- cubic K$_{2}$TaBr$_{6}$ (Fm$\bar{3}$m, #225), (001)-plane biaxial strain: -0.75%: PET-MAD-S 1.6 (machine-learned potential) volume 32 Å³/atom
- monoclinic Cu$_{2}$GeSe$_{3}$ (Cm, #8): MACE-MPA-0 (machine-learned potential) volume 22 Å³/atom; vs measured: Cu2GeSe3 (Cc): volume 21.48 Å³/atom (293 K, diffraction)
- tetragonal AgGa$_{2}$PSe$_{2}$ (I$\bar{4}$m2, #119), +1% biaxial strain parallel to (001), zero out-of-plane strain: HSEsol calculated smallest direct gap 1.101 eV
- monoclinic PtCu (C2, #5), (100)-plane biaxial strain: -1.2%: PET-OMat-S (machine-learned potential) volume 14 Å³/atom